First-principles data

According to r²SCAN, InCdAsTe (R3m) has a calculated band gap of 0.00 eV. At the r²SCAN level, BeSi2C2 (P3m1) shows a calculated band gap of 0.35 eV. At the HSE level, Hf3Sc4O12 (P-1) shows a calculated band gap of 6.02 eV. According to HSE, Be31ZnO32 (P3m1) has a calculated band gap of 8.10 eV. According to r²SCAN, Al2Mn5CrSi10 (P2) has a calculated band gap of 0.00 eV. At the HSE level, ReAlZnN4 (I-4) shows a calculated band gap of 2.31 eV. At the HSE level, AuSbS2 (P21/c) shows a calculated band gap of 1.62 eV. According to optB86b-vdW, RuScNOF6 (Aea2) has a calculated band gap of 1.15 eV. According to r2SCAN+rVV10, Bi3Li (P4/mmm) has a calculated band gap of 0.00 eV. According to HSE, Ni3MgO7 (R-3c) has a calculated band gap of 2.69 eV. At the r²SCAN level, Hg2SbAs2P (P21) shows a calculated band gap of 0.50 eV. According to HSE, Ga3Al5O12 (R3) has a calculated band gap of 6.38 eV. At the HSE level, Hg2SiSe4 (I41/a) shows a calculated band gap of 2.39 eV. At the r2SCANh level, Sn2TiPb4TeO13 (P21) shows a calculated band gap of 2.46 eV. According to r²SCAN, CuAlTe2 (P-4m2) has a calculated band gap of 1.13 eV. Measurements on CuAlTe2 (I-42d) find a band gap of 2.06 eV. At the r2SCANh level, La14Ti12O45 (P-3) shows a calculated band gap of 3.91 eV.